Simulation summary

- intermetallic Ti₁₂In₂TlSn in #187: PBEsol volume 17 Å³ per atom
- lead zinc hydride (PbZnH₄) in #123: AM05 (remark: doubtful: it relaxed to a cell whose proportions differ from the given one's by over 8%) volume 11 Å³ per atom
- Ti₂CN in #166: PBE volume 10 Å³ per atom
- Sn2GeSi in C2/m, +3% biaxial strain in the (100) plane: LDA volume 27 Å³ per atom
- AsGaSe2Te in R3m: PBE+D3(BJ) volume 24 Å³ per atom
- KRbAs₂F₁₂ in #2, -0.8% (001) biaxial strain: PBEsol volume 15 Å³ per atom
- TaMo3 in P4/mmm: PBE volume 16 Å³ per atom
- α-quartz germanium(IV) oxide in #154: MACE-MPA-0 (machine-learned potential) volume 14 Å³ per atom [measured: volume 13.54 Å³/atom (298 K, diffraction)]
- Si₂CGe in #6, pressure: 3 GPa: PW91 volume 16 Å³ per atom
- Ga2Al2As3Bi in Pm, +3% biaxial strain in the (001) plane: PBE volume 27 Å³ per atom
- BSCCO-2212 (Cu₂CaSr₂Bi₂O₈) in #139: LDA volume 14 Å³ per atom
- tungsten molybdenum sulfide (W₂MoS₉) in #65: GFN1-xTB (tight binding) volume 28 Å³ per atom
- Ge₅Sn in #10, +2.4% (001) biaxial strain: SevenNet-l3i5 (machine-learned potential) volume 26 Å³ per atom
- potassium tantalum niobium oxide (K₂TaNbO₆) in #160: PBE volume 13 Å³ per atom
- Ga₃Sc₄BN₈ in #6, pressure: 6 GPa: PBE volume 12 Å³ per atom
- Bi₂Al₂Pb₃BaO₁₂ in #107: PBEsol volume 13 Å³ per atom
- niobium titanium oxide (NbTi₃O₈) in #25: PBE volume 18 Å³ per atom
- A-type Lu2O3 in P-3m1: PBE volume 13 Å³ per atom [measured: Lu2O3 (I213): volume 13.94 Å³/atom (diffraction)]
- hafnium(IV) carbide (HfC) in #187: PBEsol volume 13 Å³ per atom
- iron nickel boride (FeNiB₂) in #31, -2% (001) biaxial strain: SevenNet-0 (machine-learned potential) volume 8 Å³ per atom
- ordered Mg₀.₅Hg₀.₅Se in #6, +1% (001) biaxial strain: PET-OMat-S+D3(BJ) (machine-learned potential) volume 28 Å³ per atom
- AuSb2 in Fm-3m: r2SCAN+D3(BJ) volume 26 Å³ per atom [measured: volume 24.57 Å³/atom (diffraction)]
- barium phosphide (Ba₂P) in #166: LDA volume 43 Å³ per atom
- ordered MgS₀.₅Se₀.₅ in #115: PBE volume 25 Å³ per atom
- HfSnO4 in Cmmm: MS2 volume 12 Å³ per atom
- ordered Hf₀.₂₅Ti₀.₇₅Se₂ in #121: PBEsol volume 22 Å³ per atom
- Al₂ScBN₄ in #156: PBEsol volume 10 Å³ per atom
- In2GeSiO7 in Cm: LDA volume 12 Å³ per atom
- GeSc₂Te₄ in #119: PET-MAD-S 1.6 (machine-learned potential) volume 30 Å³ per atom
- AlB2-type Ga₂Ca in #191: r2SCAN volume 23 Å³ per atom
- Hg3P2 in Pn-3m: r2SCAN volume 25 Å³ per atom
- ZnSbBiS in P4/nmm, at 3 GPa: LDA volume 22 Å³ per atom